Relaxed structures from a DFT study of interstitial Ag in BN (F-43m)

They can include metastable forms and reference structures, such as a clean host or a free molecule. Learned potentials proposed many of the starting structures, and made any amorphous part.

A periodic cell (AgB140N140, charge -3), relaxed in r2SCAN:
281
Lattice="0 -10.829 -7.2194 10.829 7.2194 0 7.2194 0 10.829" pbc="T T T"
N 0.936 -9.948 -6.317
N 2.72 -8.128 -6.317
N 9.939 -4.509 -6.317
B 3.617 -9.031 -5.413
B 1.825 -7.231 -5.413
B 5.412 -7.218 -5.421
B 7.214 -5.399 -5.42
B 9.038 -3.613 -5.424
B 10.882 -1.843 -5.421
N 2.721 -9.936 -4.507
N 0.941 -8.144 -4.507
N 4.514 -8.124 -4.509
N 2.72 -6.323 -4.508
N 6.307 -6.31 -4.515
N 4.508 -4.514 -4.513
N 8.112 -4.498 -4.516
N 9.986 -2.755 -4.515
N 6.315 -2.704 -4.513
B 1.821 -9.036 -3.603
B 3.615 -7.225 -3.605
B 7.205 -7.21 -3.618
B 1.815 -5.425 -3.597
B 5.409 -5.409 -3.609
B 9.004 -5.392 -3.618
B 3.594 -3.626 -3.601
B 7.211 -3.589 -3.613
B 10.842 -3.621 -3.612
B 5.379 -1.822 -3.581
B 9.064 -1.831 -3.644
B 10.869 -0.016 -3.596
N 2.721 -8.13 -2.697
N 6.311 -8.12 -2.709
N 4.512 -6.32 -2.701
N 8.097 -6.301 -2.715
N 2.707 -4.527 -2.694
N 6.304 -4.507 -2.705
N 9.896 -4.486 -2.711
N 4.467 -2.748 -2.696
N 8.107 -2.695 -2.714
N 11.742 -2.712 -2.703
N 9.949 -0.902 -2.704
N 11.765 0.893 -2.682
N 6.146 -1.042 -2.565
N 8.351 1.102 -2.502
B 3.616 -9.034 -1.798
B 5.413 -7.221 -1.801
B 8.995 -7.198 -1.817
B 3.61 -5.422 -1.791
B 7.204 -5.401 -1.806
B 10.785 -5.379 -1.817
B 1.818 -3.61 -1.784
B 5.398 -3.617 -1.791
B 9 -3.585 -1.814
B 12.635 -3.615 -1.803
B 3.596 -1.817 -1.787
B 7.173 -1.802 -1.8
B 10.829 -1.8 -1.806
B 5.373 -0.033 -1.781
B 9.062 0.046 -1.773
B 12.647 -0.007 -1.789
B 7.254 1.847 -1.808
B 10.88 1.821 -1.758
N 4.518 -8.127 -0.896
N 8.11 -8.116 -0.909
N 2.719 -6.325 -0.884
N 6.311 -6.317 -0.899
N 9.87 -6.272 -0.91
N 4.506 -4.525 -0.885
N 8.099 -4.497 -0.901
N 11.716 -4.501 -0.908
N 2.708 -2.716 -0.879
N 6.3 -2.737 -0.865
N 9.917 -2.699 -0.905
N 13.543 -2.712 -0.899
N 0.917 -0.9 -0.893
N 4.468 -0.917 -0.854
N 8.112 -0.892 -0.903
N 11.743 -0.908 -0.891
N 6.31 0.899 -0.907
N 11.768 2.712 -0.863
N 8.12 2.764 -0.867
N 9.963 4.533 -0.87
N 9.986 0.909 -0.844
B 5.421 -9.034 0.002
B 3.617 -7.227 0.015
B 7.219 -7.218 -0.002
B 5.412 -5.422 0.015
B 9.002 -5.393 -0.01
B 12.643 -5.418 -0.01
B 3.609 -3.62 0.023
B 7.2 -3.613 0.013
B 10.824 -3.605 -0.009
B 14.447 -3.627 0
B 1.808 -1.805 0.012
B 5.398 -1.818 0.018
B 9.01 -1.796 -0.01
B 12.64 -1.811 0.004
B 0.017 -0.005 0.001
B 3.597 -0.01 0.02
B 7.206 0.005 -0.018
B 10.848 0.003 0.023
B 5.416 1.802 -0.016
B 9.019 1.828 -0.005
B 12.649 1.803 0.028
B 7.219 3.633 -0.004
B 10.836 3.625 0.011
B 9.034 5.427 -0.002
N 6.326 -8.128 0.899
N 4.518 -6.327 0.916
N 8.122 -6.312 0.894
N 11.717 -6.302 0.894
N 2.714 -4.517 0.926
N 6.313 -4.524 0.919
N 9.92 -4.504 0.896
N 13.544 -4.515 0.896
N 4.506 -2.724 0.927
N 8.113 -2.709 0.905
N 11.73 -2.711 0.897
N 15.351 -2.713 0.901
N 2.707 -0.908 0.919
N 6.306 -0.909 0.906
N 9.92 -0.906 0.901
N 13.544 -0.908 0.91
N 4.51 0.898 0.908
N 8.103 0.907 0.889
N 11.743 0.9 0.923
N 6.306 2.713 0.9
N 9.909 2.724 0.894
N 8.112 4.536 0.906
N 11.735 4.522 0.91
B 7.236 -9.03 1.799
B 5.43 -7.23 1.809
B 9.028 -7.219 1.798
B 7.234 -5.423 1.799
B 10.835 -5.41 1.795
B 5.407 -3.627 1.831
B 9.026 -3.608 1.799
B 12.645 -3.618 1.795
B 16.261 -3.62 1.802
B 3.602 -1.812 1.816
B 7.207 -1.811 1.804
B 10.827 -1.809 1.797
B 14.451 -1.813 1.808
B 1.817 -0.013 1.811
B 5.41 -0.009 1.807
B 8.996 0.002 1.781
B 12.641 -0.003 1.822
B 7.204 1.808 1.79
B 10.792 1.816 1.779
B 14.442 1.796 1.834
B 9.004 3.628 1.792
B 12.619 3.616 1.805
B 10.828 5.423 1.804
N 11.659 2.723 2.648
N 6.342 -9.936 2.695
N 8.15 -8.129 2.692
N 6.364 -6.331 2.684
N 9.935 -6.315 2.7
N 4.511 -4.537 2.738
N 8.137 -4.516 2.7
N 11.733 -4.51 2.701
N 15.352 -4.504 2.709
N 6.315 -2.721 2.716
N 9.926 -2.71 2.701
N 13.539 -2.711 2.699
N 4.512 -0.915 2.718
N 8.105 -0.909 2.699
N 11.718 -0.909 2.694
N 15.359 -0.916 2.705
N 6.309 0.899 2.706
N 9.872 0.903 2.665
N 13.538 0.906 2.724
N 8.097 2.717 2.693
N 9.896 4.533 2.692
N 13.526 4.526 2.698
N 11.739 6.315 2.706
B 12.537 1.827 3.542
B 9.036 -9.034 3.613
B 7.272 -7.243 3.589
B 10.839 -7.223 3.6
B 5.482 -5.443 3.601
B 9.041 -5.42 3.604
B 12.643 -5.416 3.593
B 7.237 -3.621 3.61
B 10.836 -3.61 3.604
B 14.454 -3.622 3.589
B 5.405 -1.831 3.627
B 9.014 -1.812 3.603
B 12.64 -1.797 3.606
B 16.277 -1.83 3.595
B 3.611 -0.012 3.617
B 7.207 -0.008 3.606
B 10.764 0 3.555
B 14.464 0.003 3.638
B 5.412 1.799 3.611
B 8.992 1.813 3.587
B 10.782 3.639 3.588
B 14.386 3.597 3.617
B 12.613 5.42 3.611
N 13.282 2.838 4.34
N 11.596 0.901 4.399
N 8.157 -6.329 4.505
N 11.733 -6.317 4.507
N 6.372 -4.522 4.504
N 9.936 -4.515 4.508
N 13.533 -4.509 4.505
N 4.505 -2.741 4.536
N 8.129 -2.713 4.508
N 11.727 -2.708 4.506
N 15.353 -2.748 4.465
N 17.267 -0.963 4.461
N 6.315 -0.913 4.515
N 9.897 -0.914 4.493
N 13.53 -0.89 4.507
N 15.55 0.786 4.461
N 4.517 0.895 4.517
N 8.105 0.902 4.502
N 9.871 2.729 4.483
N 11.637 4.577 4.485
N 13.536 6.316 4.51
B 7.259 -5.435 5.427
B 10.836 -5.417 5.411
B 5.495 -3.608 5.449
B 9.027 -3.62 5.416
B 12.638 -3.6 5.412
B 7.233 -1.803 5.425
B 10.799 -1.827 5.414
B 14.486 -1.822 5.389
B 16.391 -0.116 5.371
B 5.414 -0.017 5.425
B 9.014 -0.002 5.407
B 12.449 -0.014 5.357
B 7.213 1.803 5.411
B 10.757 1.833 5.389
B 12.542 3.66 5.398
B 14.431 5.396 5.43
B 15.041 1.58 5.591
B 13.662 2.125 5.566
N 15.573 -1.112 6.121
N 12.906 1.038 6.164
N 8.15 -4.518 6.325
N 6.371 -2.684 6.328
N 9.911 -2.726 6.316
N 8.131 -0.898 6.316
N 11.653 -0.95 6.313
N 6.321 0.899 6.316
N 9.898 0.903 6.307
N 17.247 0.868 6.337
N 11.552 2.801 6.315
N 13.491 4.546 6.271
N 15.348 6.309 6.322
N 15.63 2.708 6.395
B 14.134 3.195 6.777
Ag 14.403 0.183 7.031
B 7.267 -3.59 7.246
B 9.028 -1.807 7.228
B 7.23 0 7.224
B 10.791 -0.015 7.227
B 9.019 1.811 7.217
B 12.409 1.816 7.244
B 10.757 3.661 7.211
B 16.403 1.861 7.341
B 16.245 5.391 7.257
N 8.154 -2.694 8.139
N 6.352 -0.884 8.124
N 9.909 -0.914 8.133
N 8.132 0.906 8.119
N 9.9 2.72 8.128
N 13.477 2.667 8.097
N 11.629 0.878 8.175
N 17.275 2.761 8.191
N 15.436 4.576 8.19
B 7.234 -1.796 9.036
B 9.025 -0.002 9.032
B 10.797 1.799 9.046
B 12.649 3.607 8.99
B 16.256 3.664 9.028
B 14.488 5.386 8.994
N 9.912 0.898 9.947
N 11.725 2.707 9.923
N 13.537 4.516 9.915

A periodic cell (AgB140N140, net moment 1 μB), relaxed in r2SCAN with forces of up to 0.11 eV/Å left:
281
Lattice="0 -10.829 -7.2194 10.829 7.2194 0 7.2194 0 10.829" pbc="T T T"
N 0.931 -9.95 -6.32
N 2.714 -8.128 -6.317
N 9.937 -4.519 -6.322
B 3.615 -9.028 -5.412
B 1.82 -7.229 -5.411
B 5.409 -7.217 -5.414
B 7.213 -5.404 -5.411
B 9.038 -3.627 -5.422
B 10.881 -1.848 -5.419
N 2.716 -9.936 -4.507
N 0.93 -8.141 -4.507
N 4.511 -8.123 -4.509
N 2.713 -6.323 -4.507
N 6.308 -6.311 -4.512
N 4.507 -4.515 -4.511
N 8.115 -4.505 -4.513
N 9.985 -2.762 -4.515
N 6.315 -2.712 -4.513
B 1.819 -9.036 -3.601
B 3.613 -7.223 -3.603
B 7.205 -7.211 -3.613
B 1.815 -5.425 -3.597
B 5.408 -5.412 -3.606
B 9.008 -5.399 -3.61
B 3.594 -3.628 -3.603
B 7.214 -3.601 -3.607
B 10.848 -3.629 -3.609
B 5.379 -1.839 -3.579
B 9.068 -1.849 -3.637
B 10.864 -0.023 -3.589
N 2.717 -8.129 -2.698
N 6.31 -8.12 -2.707
N 4.51 -6.319 -2.7
N 8.103 -6.306 -2.711
N 2.704 -4.525 -2.696
N 6.306 -4.51 -2.703
N 9.911 -4.5 -2.706
N 4.469 -2.745 -2.699
N 8.114 -2.702 -2.711
N 11.742 -2.717 -2.7
N 9.944 -0.908 -2.703
N 11.755 0.892 -2.687
N 6.153 -1.04 -2.57
N 8.342 1.098 -2.49
B 3.614 -9.03 -1.799
B 5.411 -7.22 -1.801
B 8.993 -7.199 -1.809
B 3.609 -5.422 -1.793
B 7.205 -5.405 -1.803
B 10.791 -5.382 -1.803
B 1.819 -3.611 -1.79
B 5.401 -3.619 -1.793
B 9.007 -3.595 -1.808
B 12.635 -3.612 -1.799
B 3.599 -1.813 -1.791
B 7.183 -1.815 -1.791
B 10.832 -1.808 -1.8
B 5.38 -0.029 -1.774
B 9.069 0.027 -1.759
B 12.646 -0.01 -1.79
B 7.26 1.834 -1.765
B 10.881 1.808 -1.761
N 4.515 -8.127 -0.896
N 8.109 -8.117 -0.906
N 2.714 -6.324 -0.886
N 6.31 -6.316 -0.897
N 9.883 -6.281 -0.905
N 4.506 -4.522 -0.888
N 8.104 -4.501 -0.9
N 11.724 -4.51 -0.9
N 2.708 -2.713 -0.888
N 6.303 -2.734 -0.87
N 9.92 -2.706 -0.902
N 13.541 -2.715 -0.896
N 0.911 -0.904 -0.901
N 4.474 -0.906 -0.864
N 8.116 -0.896 -0.901
N 11.742 -0.91 -0.89
N 6.313 0.904 -0.903
N 11.759 2.711 -0.873
N 8.124 2.76 -0.858
N 9.94 4.526 -0.893
N 9.983 0.906 -0.844
B 5.417 -9.03 0.001
B 3.614 -7.227 0.009
B 7.214 -7.216 -0.001
B 5.411 -5.418 0.011
B 9 -5.395 -0.004
B 12.624 -5.41 0.007
B 3.612 -3.615 0.013
B 7.205 -3.612 0.01
B 10.82 -3.606 0
B 14.441 -3.615 0.002
B 1.809 -1.807 0.006
B 5.404 -1.812 0.012
B 9.015 -1.801 -0.005
B 12.636 -1.813 0.005
B 0.014 -0.009 -0.003
B 3.597 -0.006 0.017
B 7.212 0.002 -0.009
B 10.849 -0.003 0.025
B 5.413 1.806 -0.003
B 9.027 1.816 0.012
B 12.647 1.801 0.02
B 7.218 3.632 0.017
B 10.836 3.616 0.007
B 9.028 5.418 0.002
N 6.319 -8.127 0.902
N 4.512 -6.324 0.916
N 8.119 -6.311 0.898
N 11.715 -6.304 0.904
N 2.714 -4.517 0.92
N 6.313 -4.52 0.915
N 9.918 -4.507 0.901
N 13.534 -4.516 0.9
N 4.51 -2.717 0.918
N 8.114 -2.707 0.904
N 11.728 -2.713 0.901
N 15.345 -2.714 0.904
N 2.706 -0.909 0.914
N 6.31 -0.904 0.904
N 9.922 -0.907 0.904
N 13.539 -0.907 0.911
N 4.509 0.901 0.905
N 8.107 0.907 0.894
N 11.744 0.9 0.923
N 6.309 2.715 0.904
N 9.918 2.721 0.901
N 8.116 4.532 0.911
N 11.733 4.516 0.906
B 7.229 -9.031 1.797
B 5.425 -7.225 1.804
B 9.022 -7.216 1.8
B 7.229 -5.418 1.798
B 10.821 -5.406 1.807
B 5.415 -3.616 1.813
B 9.021 -3.607 1.801
B 12.629 -3.612 1.804
B 16.25 -3.621 1.797
B 3.611 -1.806 1.806
B 7.212 -1.806 1.801
B 10.821 -1.814 1.798
B 14.441 -1.814 1.806
B 1.817 -0.013 1.809
B 5.412 -0.002 1.803
B 8.999 0 1.785
B 12.633 -0.01 1.812
B 7.207 1.81 1.798
B 10.799 1.807 1.782
B 14.444 1.801 1.818
B 9.011 3.623 1.802
B 12.629 3.615 1.796
B 10.831 5.416 1.804
N 6.331 -9.943 2.691
N 8.144 -8.129 2.691
N 6.354 -6.327 2.689
N 9.926 -6.316 2.706
N 4.516 -4.528 2.731
N 8.128 -4.513 2.703
N 11.725 -4.51 2.707
N 15.344 -4.528 2.691
N 6.316 -2.715 2.711
N 9.92 -2.71 2.704
N 13.534 -2.713 2.703
N 4.512 -0.909 2.712
N 8.109 -0.905 2.699
N 11.717 -0.91 2.696
N 15.35 -0.914 2.708
N 6.31 0.903 2.704
N 9.883 0.903 2.672
N 13.535 0.907 2.724
N 8.104 2.718 2.699
N 11.681 2.721 2.67
N 9.91 4.527 2.703
N 13.536 4.518 2.704
N 11.744 6.305 2.708
B 12.522 1.795 3.523
B 9.034 -9.033 3.609
B 7.268 -7.238 3.586
B 10.829 -7.219 3.61
B 5.483 -5.425 3.587
B 9.032 -5.415 3.607
B 12.627 -5.413 3.608
B 7.236 -3.61 3.606
B 10.825 -3.611 3.607
B 14.441 -3.633 3.59
B 5.418 -1.81 3.609
B 9.011 -1.811 3.6
B 12.626 -1.811 3.603
B 16.269 -1.838 3.59
B 3.614 -0.004 3.613
B 7.211 0 3.601
B 10.759 -0.012 3.555
B 14.452 -0.018 3.617
B 5.412 1.804 3.609
B 8.993 1.811 3.589
B 10.789 3.63 3.596
B 14.437 3.624 3.593
B 12.63 5.424 3.606
N 11.608 0.894 4.415
N 13.364 2.815 4.408
N 8.144 -6.325 4.509
N 11.727 -6.316 4.512
N 6.353 -4.514 4.51
N 9.928 -4.515 4.511
N 13.529 -4.515 4.508
N 15.349 -2.76 4.461
N 4.513 -2.725 4.523
N 8.125 -2.709 4.509
N 11.723 -2.709 4.508
N 17.253 -0.959 4.457
N 6.317 -0.905 4.51
N 9.898 -0.912 4.496
N 13.527 -0.892 4.513
N 15.522 0.817 4.465
N 4.515 0.898 4.516
N 8.109 0.905 4.503
N 9.884 2.727 4.493
N 11.679 4.557 4.503
N 13.538 6.31 4.516
B 12.45 -0.05 5.345
B 13.702 1.877 5.342
B 7.258 -5.426 5.423
B 10.829 -5.416 5.416
B 5.484 -3.585 5.418
B 9.027 -3.616 5.414
B 12.631 -3.608 5.415
B 14.482 -1.851 5.387
B 7.235 -1.795 5.412
B 10.796 -1.828 5.41
B 16.391 -0.14 5.376
B 5.416 -0.004 5.414
B 9.011 0.001 5.403
B 7.211 1.806 5.41
B 10.754 1.83 5.389
B 12.52 3.701 5.423
B 14.441 5.41 5.415
B 15.148 1.507 5.709
N 15.561 -1.122 6.121
N 12.969 1.072 6.145
N 8.141 -4.515 6.323
N 6.356 -2.687 6.32
N 9.913 -2.72 6.317
N 8.127 -0.897 6.313
N 11.667 -0.936 6.313
N 6.317 0.899 6.315
N 9.905 0.91 6.307
N 17.221 0.88 6.337
N 11.609 2.805 6.322
N 13.528 4.505 6.308
N 15.343 6.309 6.318
N 15.521 2.755 6.394
Ag 14.402 0.151 7.067
B 7.271 -3.588 7.236
B 9.03 -1.802 7.222
B 7.222 -0.001 7.215
B 10.796 -0.003 7.224
B 9.011 1.813 7.217
B 14.449 3.605 7.23
B 10.761 3.663 7.225
B 16.256 5.415 7.217
B 12.45 1.874 7.265
B 16.39 1.842 7.356
N 8.149 -2.693 8.132
N 6.326 -0.907 8.119
N 9.919 -0.903 8.127
N 8.123 0.9 8.116
N 9.904 2.721 8.124
N 13.525 2.707 8.103
N 15.349 4.509 8.121
N 11.669 0.907 8.153
N 17.253 2.761 8.175
B 7.233 -1.8 9.028
B 9.024 0 9.027
B 10.799 1.808 9.042
B 12.625 3.617 9.024
B 14.44 5.409 9.021
B 16.267 3.628 9.05
N 9.918 0.9 9.937
N 11.724 2.709 9.925
N 13.53 4.516 9.924

A periodic cell (AgB140N140, charge +2, net moment 1 μB), relaxed in r2SCAN with forces of up to 0.15 eV/Å left:
281
Lattice="0 -10.829 -7.2194 10.829 7.2194 0 7.2194 0 10.829" pbc="T T T"
N 0.9 -9.901 -6.314
N 2.711 -8.119 -6.323
N 9.901 -4.51 -6.314
B 3.627 -8.993 -5.416
B 1.807 -7.218 -5.422
B 5.422 -7.215 -5.423
B 7.213 -5.413 -5.419
B 9 -3.599 -5.411
B 10.819 -1.779 -5.407
N 2.715 -9.866 -4.465
N 0.898 -8.112 -4.506
N 4.522 -8.117 -4.517
N 2.712 -6.334 -4.53
N 6.322 -6.319 -4.519
N 4.526 -4.525 -4.531
N 8.116 -4.509 -4.51
N 6.332 -2.709 -4.527
N 9.925 -2.706 -4.51
B 1.8 -8.983 -3.584
B 3.615 -7.22 -3.616
B 7.216 -7.219 -3.612
B 1.81 -5.443 -3.639
B 5.423 -5.422 -3.62
B 8.986 -5.411 -3.586
B 3.632 -3.632 -3.644
B 7.22 -3.609 -3.613
B 10.777 -3.558 -3.566
B 9.013 -1.794 -3.601
B 10.823 0.007 -3.605
N 2.728 -4.578 -2.768
N 4.578 -2.729 -2.766
N 2.705 -8.108 -2.696
N 6.32 -8.122 -2.713
N 4.526 -6.333 -2.717
N 8.114 -6.315 -2.699
N 6.333 -4.524 -2.715
N 9.925 -4.506 -2.707
N 8.121 -2.706 -2.706
N 11.723 -2.704 -2.708
N 6.322 -0.903 -2.709
N 9.922 -0.9 -2.704
N 8.123 0.904 -2.706
N 11.73 0.901 -2.708
B 1.866 -3.696 -1.865
B 3.697 -1.867 -1.865
B 3.606 -9.013 -1.799
B 5.422 -7.227 -1.808
B 9.02 -7.215 -1.804
B 3.636 -5.45 -1.818
B 7.222 -5.422 -1.8
B 10.818 -5.407 -1.784
B 5.451 -3.636 -1.818
B 9.014 -3.6 -1.792
B 12.623 -3.597 -1.787
B 7.222 -1.803 -1.805
B 10.816 -1.794 -1.793
B 5.423 0 -1.812
B 9.02 0.001 -1.803
B 12.63 0.006 -1.8
B 7.22 1.804 -1.809
B 10.826 1.8 -1.81
N 3.01 -3.011 -1.113
N 4.508 -8.117 -0.903
N 8.125 -8.109 -0.918
N 2.709 -6.319 -0.901
N 6.336 -6.336 -0.902
N 9.925 -6.313 -0.902
N 4.591 -4.591 -0.899
N 8.123 -4.513 -0.9
N 11.727 -4.508 -0.9
N 6.325 -2.714 -0.903
N 9.922 -2.704 -0.898
N 13.526 -2.7 -0.905
N 4.516 -0.919 -0.9
N 8.121 -0.903 -0.901
N 11.726 -0.9 -0.901
N 6.319 0.901 -0.905
N 9.925 0.902 -0.902
N 8.121 2.708 -0.905
N 11.745 2.705 -0.899
N 9.923 4.528 -0.902
Ag 1.806 -1.805 -0.392
B 5.406 -9.015 -0.006
B 3.608 -7.221 0.004
B 7.226 -7.22 -0.005
B 5.452 -5.453 0.004
B 9.024 -5.412 0.006
B 12.631 -5.413 0.006
B 3.697 -3.698 -0.023
B 7.226 -3.613 0.006
B 10.824 -3.605 0.008
B 14.425 -3.604 -0.005
B 5.439 -1.809 -0.004
B 9.021 -1.804 0.006
B 12.625 -1.8 0.004
B 3.644 0.032 -0.022
B 7.223 0 -0.002
B 10.821 -0.004 0.002
B 5.426 1.814 -0.009
B 9.013 1.795 -0.005
B 12.633 1.784 -0.003
B 7.216 3.61 -0.008
B 10.795 3.577 -0.02
B 9 5.418 -0.01
N 6.306 -8.106 0.895
N 4.514 -6.322 0.91
N 8.126 -6.318 0.903
N 11.732 -6.315 0.9
N 2.706 -4.536 0.911
N 6.329 -4.521 0.912
N 9.927 -4.511 0.905
N 13.532 -4.509 0.898
N 4.538 -2.71 0.911
N 8.123 -2.709 0.907
N 11.728 -2.705 0.904
N 15.319 -2.692 0.891
N 6.325 -0.903 0.905
N 9.923 -0.904 0.905
N 13.527 -0.898 0.902
N 4.524 0.911 0.901
N 8.12 0.899 0.902
N 11.725 0.896 0.905
N 6.321 2.708 0.897
N 9.915 2.697 0.903
N 8.116 4.511 0.899
N 2.818 -0.792 1.13
N 11.62 4.402 1.129
B 12.634 5.415 1.69
B 7.194 -8.987 1.789
B 5.407 -7.215 1.809
B 9.028 -7.214 1.801
B 7.229 -5.418 1.812
B 10.831 -5.413 1.805
B 5.442 -3.621 1.817
B 9.027 -3.611 1.81
B 12.631 -3.607 1.805
B 16.204 -3.582 1.788
B 7.23 -1.808 1.81
B 10.826 -1.807 1.809
B 14.424 -1.795 1.804
B 5.448 0.013 1.808
B 9.02 -0.008 1.806
B 12.628 -0.007 1.81
B 1.842 0.168 1.848
B 7.221 1.804 1.801
B 10.811 1.772 1.81
B 14.443 1.781 1.816
B 8.992 3.596 1.806
B 10.661 5.377 1.848
B 3.776 -1.767 1.851
B 12.593 3.443 1.852
N 6.237 -9.846 2.706
N 8.117 -8.114 2.703
N 6.316 -6.316 2.712
N 9.93 -6.317 2.705
N 4.511 -4.513 2.714
N 8.127 -4.516 2.712
N 11.733 -4.512 2.705
N 15.333 -4.505 2.7
N 6.329 -2.713 2.718
N 9.928 -2.709 2.71
N 13.533 -2.704 2.706
N 8.123 -0.906 2.711
N 11.729 -0.904 2.71
N 15.318 -0.882 2.71
N 6.325 0.906 2.709
N 9.919 0.893 2.711
N 13.531 0.897 2.718
N 8.117 2.701 2.708
N 13.502 4.544 2.686
N 11.759 6.286 2.683
N 4.571 -0.894 2.758
N 11.719 2.649 2.759
N 9.868 4.504 2.756
B 9.023 -9.001 3.6
B 7.218 -7.213 3.613
B 10.834 -7.215 3.601
B 5.424 -5.425 3.621
B 9.03 -5.416 3.61
B 12.636 -5.414 3.603
B 7.232 -3.617 3.618
B 10.832 -3.612 3.609
B 14.433 -3.604 3.606
B 17.959 -3.52 3.581
B 5.455 -1.808 3.638
B 9.028 -1.81 3.613
B 12.632 -1.806 3.612
B 16.204 -1.766 3.61
B 3.625 0.021 3.635
B 7.228 -0.002 3.614
B 10.828 -0.011 3.616
B 14.43 0.001 3.616
B 5.421 1.811 3.607
B 9.02 1.798 3.612
B 12.632 1.766 3.639
B 10.809 3.591 3.637
B 14.487 3.559 3.656
B 12.629 5.416 3.725
N 8.123 -6.318 4.512
N 11.738 -6.32 4.503
N 6.319 -4.517 4.516
N 9.931 -4.517 4.51
N 13.54 -4.513 4.505
N 4.511 -2.712 4.512
N 8.127 -2.711 4.516
N 11.735 -2.71 4.511
N 15.334 -2.699 4.514
N 6.33 -0.903 4.526
N 9.928 -0.907 4.515
N 13.534 -0.903 4.516
N 17.138 -0.891 4.519
N 4.512 0.911 4.516
N 8.124 0.902 4.512
N 11.732 0.889 4.527
N 15.339 0.904 4.519
N 9.924 2.702 4.52
N 13.538 2.707 4.515
N 11.725 4.509 4.528
N 13.533 6.323 4.523
B 7.222 -5.417 5.417
B 10.836 -5.423 5.401
B 5.425 -3.622 5.425
B 9.031 -3.616 5.413
B 12.642 -3.613 5.403
B 7.229 -1.807 5.42
B 10.834 -1.81 5.413
B 14.439 -1.803 5.412
B 5.414 0.005 5.413
B 9.028 -0.002 5.414
B 12.634 -0.009 5.422
B 16.242 0.006 5.423
B 7.22 1.81 5.405
B 10.831 1.796 5.422
B 14.446 1.795 5.428
B 12.638 3.6 5.435
B 14.439 5.411 5.426
N 8.124 -4.518 6.314
N 6.315 -2.709 6.314
N 9.934 -2.715 6.313
N 8.123 -0.9 6.316
N 11.736 -0.908 6.317
N 15.342 -0.901 6.32
N 6.307 0.915 6.301
N 9.929 0.902 6.316
N 13.537 0.901 6.321
N 17.144 0.906 6.322
N 11.734 2.705 6.319
N 15.343 2.705 6.321
N 13.534 4.511 6.318
N 15.323 6.319 6.299
B 7.222 -3.613 7.217
B 9.029 -1.807 7.211
B 12.662 -1.812 7.193
B 7.202 0.02 7.186
B 10.832 -0.004 7.217
B 14.442 0.001 7.222
B 9.024 1.831 7.19
B 12.636 1.801 7.222
B 16.245 1.804 7.224
B 10.832 3.613 7.221
B 14.438 3.605 7.223
B 16.216 5.417 7.192
N 8.132 -2.699 8.118
N 6.252 -0.883 8.058
N 9.92 -0.914 8.119
N 11.731 0.898 8.123
N 8.105 0.967 8.059
N 9.929 2.712 8.116
N 13.536 2.705 8.12
N 17.149 2.71 8.125
N 15.335 4.512 8.116
B 7.134 -1.744 8.962
B 8.965 0.085 8.962
B 10.833 1.811 9.014
B 12.635 3.611 9.02
B 16.236 3.608 9.016
B 14.433 5.416 9.018
N 7.818 -0.598 9.711
N 9.913 0.904 9.926
N 11.733 2.707 9.921
N 13.536 4.512 9.921
